| compound | symmetry | case | theory | remark | result | observed |
|---|---|---|---|---|---|---|
| α-Al2O3 | R-3c | V(Al)^{0}, 40-atom simulation cell, O-rich chemical potentials | DFT-LDA | doubtful: it includes the strain energy of another functional's geometry | formation energy E_f 3.97 eV | - |
| SrSi2 | P4132 | - | revTPSS | - | calculated bandgap 0.00 eV | band gap 0.04 eV (infrared optical conductivity) |
| CuPt-ordered InAlP2 | R3m | - | PET-OMAD-S (machine-learned potential) | - | K0 73 GPa | - |
| monoclinic BiAsSb2S6 | Cm | - | optB86b-vdW | doubtful: it includes the strain energy of another functional's geometry | formation enthalpy -0.33 eV atom⁻¹ | - |
| tetragonal ordered Sc0.75In0.25N | I4/mmm | V(N)^{0} (next to 2 In and 4 Sc), 32 atoms per supercell, pure elements as reference | r2SCAN meta-GGA | - | formation energy E_f 2.71 eV | - |
| rhombohedral In2AlGaO6 | R3 | - | r2SCAN meta-GGA | doubtful: it includes the strain energy of another functional's geometry | mixing enthalpy with respect to R32 InAlO3 and R32 InGaO3 -1.103 meV per atom | - |
| Au2InGa2 | P63/mmc | (0001) surface, 6.6 Å film | r2SCAN meta-GGA | - | electronic density of states near the Fermi level (within about 0.2 eV) 0.381 states/eV per atom | - |
| KCl | - | (110) thin film, approximately 9 Å thick, with Rb on the outermost K sites | r2SCAN meta-GGA | - | CBM depth below vacuum 0.75 eV | - |
| trigonal Co2GaAl2 | P3m1 | Si(Al) (6-fold site), 1 of 12 replaced | DFT (PBEsol) | - | electronic density of states near the Fermi level (within about 0.4 eV) 0.698 states/eV per atom | - |
| trigonal Ag3In | P-3m1 | - | DFT (PBEsol) | - | formation enthalpy 0.03 eV atom⁻¹ | - |
| cubic BaZrO3 | Pm-3m | N(O), 16.7% N doping | B3LYP | doubtful: the cell's symmetry or starting geometry may have kept it from a lower structure | calculated energy gap between occupied and unoccupied states 0.000 eV | - |
| monoclinic MgZn2Te3 | Cm | - | r2SCAN meta-GGA | - | cell length a 16.36 Å; unit cell dimension b 4.393 Å; length of lattice vector c 10.52 Å; angle between the a and c axes of the conventional cell 105.9 deg | - |
| ZnTe(110) slab | - | 10.9 Å thick | DFT (PBE) | - | nearest-neighbor distance averaged over all atoms 2.637 Å; slab thickness between the outermost nuclei 9.113 Å; shortest nearest-neighbor distance 2.613 Å | - |
| orthorhombic WSnS2Te2(110) slab | Imm2 | 16.1 Å thick | DFT (PBEsol) | - | nearest-neighbor distance averaged over all atoms 2.523 Å; slab thickness between the outermost nuclei 14.47 Å; shortest nearest-neighbor distance 2.255 Å | - |
| rhombohedral Au2In3Sb | R3m | Cd(Au) (next to 5 In and 3 Sb), 1 of 8 replaced | DFT (PBEsol) | - | cell length a 4.652 Å; length of lattice vector c 23.32 Å; average distance from the dopant site to its 8 nearest neighbors 2.962 Å; relative change in volume per atom 1.544 % | - |
| half-Heusler HfNiSn | - | In(Sn), 1 of 8 replaced | r2SCAN meta-GGA | - | cell length a 6.076 Å; average distance from the dopant site to its 4 nearest neighbors 2.653 Å; relative change in volume per atom 0.333 % | - |
| orthorhombic HfZrN(100) slab | Cmmm | 7.5 Å thick | DFT (PBEsol) | - | surface energy σ 2.32 J/m^2 | - |
| GeSb2Se2Te2 | - | V(Sb)^{0} (next to 6 Te) in a sheet, supercell size: 28 atoms | DFT (PBEsol) | - | height difference Δz between the highest and lowest atoms 10.65 Å; average outward displacement of the defect's nearest neighbors -0.137 Å; largest atomic shift in the host crystal 0.507 Å | - |
| rhombohedral TaSiC2 | R3m | P(Si), 1 of 7 replaced | DFT (PBE) | - | energy of substitution 1.01 eV | - |
| hexagonal Cu2SnBi(11-20) slab | P-6m2 | 4.2 Å thick | PBE+D3 | doubtful: it includes the strain energy of another functional's geometry | surface energy σ 0.90 J/m^2 | - |
| trigonal Ti2VCN2 | P-3m1 | - | r2SCAN meta-GGA | doubtful | electronic density of states near the Fermi level (within about 0.4 eV) 0.469 states/eV per atom | - |
| trigonal ordered In0.5Ga0.5Sb(11-20) slab | P3m1 | 11.1 Å thick | DFT (PBEsol) | - | nearest-neighbor distance averaged over all atoms 2.681 Å; slab thickness between the outermost nuclei 9.650 Å; shortest nearest-neighbor distance 2.612 Å | - |
| zincblende SnC(110) slab | - | H-passivated thin film, t = 5.4 Å | HSE06@PBE | - | calculated bandgap 3.06 eV | - |
| MgHg2Zn3O6 | C2 | - | DFT (PBEsol) | - | volume per atom 13.5 Å3/atom | - |
| monoclinic Hf2Ti4C3N3 | Cm | V(Hf)^{0} (next to 2 C and 4 N), 36 atoms per supercell, pure elements as reference | r2SCAN+rVV10 | doubtful: it includes the strain energy of another functional's geometry | formation energy E_f 5.25 eV | - |
| cubic perovskite SrSnO3 | - | - | r2SCAN+D3(BJ) | - | K0 174 GPa | - |
| monoclinic PdNiGeSi(001) slab | P21 | 16.7 Å thick | PET-OMat-S (machine-learned potential) | doubtful: the cells may differ in a second way, such as a distortion that only some of them made, so their differences needn't come from the stated change | surface energy σ 0.83 J/m^2 | - |
| orthorhombic ordered AlAs0.75Sb0.25 | Amm2 | - | DFT (PBE) | - | K0 62 GPa | - |
| In5P2As2Sb | Imm2 | - | MACE-MPA-0+D3(BJ) (machine-learned potential) | - | K0 58 GPa | - |
| rocksalt YAs | Fm-3m | P(As), 1 of 16 replaced | DFT (PBEsol) | - | energy of substitution -0.15 eV | - |
| cubic Ni3RuSi8 | Pm-3m | - | PET-OMat-S (machine-learned potential) | - | volume per atom 13.8 Å3/atom | - |
| Si2CGe | Pmm2 | neutral Si vacancy (next to 2 C), 32-atom cell, from the pure elements | r2SCAN meta-GGA | doubtful: it includes the strain energy of another functional's geometry | formation energy E_f 1.72 eV | - |